{"formula": "zinc telluride", "xc": "HSE06", "computed least direct gap [eV]": 2.13, "measured": "band gap 2.25 eV (sphalerite, at Γ)"}
{"formula": "ScOs2", "sg": "P63/mmc", "xc": "BEEF-vdW", "lattice constant a [Å]": 5.223, "lattice constant c [Å]": 8.546, "measured": "a = 5.179, c = 8.484 Å (C14)"}
{"formula": "HoAu2", "sg": "I4/mmm", "xc": "LDA", "formation energy [eV per atom]": -0.93}
{"formula": "LaCsP₄O₁₂", "sg": "P2₁, monoclinic", "xc": "PBEsol", "formation energy [eV per atom]": -2.54}
{"formula": "β-dipotassium chromate", "xc": "PBE", "lattice constant a [Å]": 7.767, "lattice constant b [Å]": 6.064, "lattice constant c [Å]": 10.562, "measured": "a = 7.663, b = 5.922, c = 10.388 Å (diffraction, on the paper's own axes)"}
{"formula": "alpha-beryllium dihydride", "xc": "MS2", "isotropic shear modulus [GPa]": 26.7, "isotropic Young's modulus [GPa]": 59.9, "isotropic Poisson's ratio": 0.122, "elastic constant C11 [GPa]": 49.4, "elastic constant C12 [GPa]": 0.7, "elastic constant C13 [GPa]": 2.1}
{"formula": "monoclinic nickel diphosphide", "sg": "C2/c, monoclinic", "xc": "B3LYP", "lattice constant a [Å]": 6.728, "lattice constant b [Å]": 5.619, "lattice constant c [Å]": 5.662, "cell angle β [degrees]": 118.76, "measured": "a = 6.374, b = 5.616, c = 5.629 Å (single crystal, 100 K, single-crystal X-ray diffraction, on the paper's own axes)"}
{"formula": "strontium dinitrate", "sg": "Pa-3, cubic", "case": "at the r2SCAN+D4 geometry", "xc": "r2SCAN", "remark": "of the electrons alone, at long wavelengths", "refractive index": 1.58, "birefringence": 0.000, "measured": "refractive index 1.567 (cubic, at 589 nm)"}